compound  symmetry  case  functional  remark  result  experimental value
Tl2MgGeS4  I-42m  -  PBEsol  -  wavenumber of the lowest-lying optical phonon at the Brillouin zone centre (negative if imaginary) 16.27 cm^-1  -
W2Ti  Cmmm, No. 65  -  r2SCAN  -  DOS within ~0.2 eV of E_F 1.081 states/eV per atom; directionally averaged bare plasma frequency 6.549 eV; ρ_0λ averaged over transport directions 6.124 10⁻¹⁶ Ω m²  -
1T-hafnium diselenide  P-3m1, No. 164  -0.8% uniaxial strain parallel to [1-100]  r²SCAN+D3(BJ)  -  calculated minimum direct band gap 1.698 eV  unstrained HfSe2 (1T, P-3m1): smallest direct gap 2.02 eV (reflectivity)
ScSn2TaO6  Amm2, No. 38  -  PET-OMAD-S (machine-learned potential)  without LO-TO splitting  top zone-centre optical mode 730 cm^-1  -